{"compound": "half-Heusler YNiBi", "space_group": "F-43m", "system": "under 2 GPa pressure", "method": "r²SCAN", "harmonic mean of the directional hole effective masses [m₀]": 0.179, "experiment": "YNiBi (F-43m) at ambient pressure: hole mass = 0.4 m_e (powder, 300 K, density-of-states mass from Seebeck and Hall data)"}
{"compound": "fluorite calcium fluoride", "system": "uniaxial [110] strain of -1.5%", "method": "HSE06", "calculated minimum direct band gap [eV]": 9.723, "experiment": "unstrained CaF2 (fluorite, Fm-3m): smallest direct gap = 11.7 eV (single crystal, Γ15-Γ1 interband transition, above exciton peak, reflection spectra)"}
{"compound": "ScInSb2S6", "space_group": "R3m", "system": "-1.5% biaxial strain in the (0001) plane", "method": "r2SCAN+rVV10", "cell volume per atom [Å3/atom]": 22.7}
{"compound": "ZnInGaHfN4", "space_group": "Pm", "method": "r²SCAN", "remark": "doubtful", "harmonic mean of the directional hole effective masses [m₀]": 0.421}
{"compound": "L11 CuNi", "space_group": "R-3m", "method": "HSE06", "remark": "doubtful", "lowest Γ-point phonon frequency excluding acoustic modes (imaginary reported as negative) [cm⁻¹]": 116.1}
{"compound": "Sn3Pb3S2Se4", "space_group": "C2", "method": "r²SCAN", "remark": "doubtful: the gap is so narrow that the bands may be crossed or inverted", "calculated band gap [eV]": 0.11}
{"compound": "In4BiSb3", "space_group": "I4mm", "system": "under 0.5 GPa pressure", "method": "r2SCAN-L", "cell volume per atom [Å3/atom]": 29.8}
{"compound": "ordered Cd0.4Hg0.6S0.2Te0.8", "space_group": "Cm", "system": "uniaxially strained by -2.4% along [010], zero transverse strain", "method": "Stillinger-Weber (force field)", "lowest Γ-point phonon frequency excluding acoustic modes (imaginary reported as negative) [cm⁻¹]": 37.43}
{"compound": "perovskite YRuO3", "system": "(010) plane strained biaxially by +1.6%", "method": "MACE-MPA-0 (machine-learned potential)", "remark": "without LO-TO splitting", "highest-frequency Γ mode without LO–TO splitting [cm⁻¹]": 524}
{"compound": "Ca4TeSeF4", "space_group": "Cmmm", "method": "HSE06", "calculated minimum direct band gap [eV]": 3.282}
{"compound": "HfCu2", "space_group": "P6/mmm", "system": "(0001)-plane biaxial strain: +2.25%, cell clamped out of plane", "method": "PBEsol", "lowest Γ-point phonon frequency excluding acoustic modes (imaginary reported as negative) [cm⁻¹]": 113.9}
{"compound": "Pd6Cu2AuZn3", "space_group": "Cmmm", "method": "PBEsol", "bulk modulus B [GPa]": 176}
{"compound": "TiVGe", "space_group": "Ima2", "method": "r²SCAN", "D(E) averaged from about 0.2 eV below to about 0.2 eV above E_F [states/eV per atom]": 0.746, "directionally averaged bare plasma frequency [eV]": 3.211, "⟨ρλ⟩ (orientational average) [10⁻¹⁶ Ω m²]": 14.60}
{"compound": "ScAgGa", "space_group": "P-6m2", "method": "r²SCAN", "lowest Γ-point phonon frequency excluding acoustic modes (imaginary reported as negative) [cm⁻¹]": 95.23}
{"compound": "Nb2Mo3Al", "space_group": "R-3m", "method": "PET-OMat-S (machine-learned potential)", "cell volume per atom [Å3/atom]": 16.9}
{"compound": "VRuCu2", "space_group": "P4/mmm", "method": "r²SCAN", "lowest Γ-point phonon frequency excluding acoustic modes (imaginary reported as negative) [cm⁻¹]": 164.0}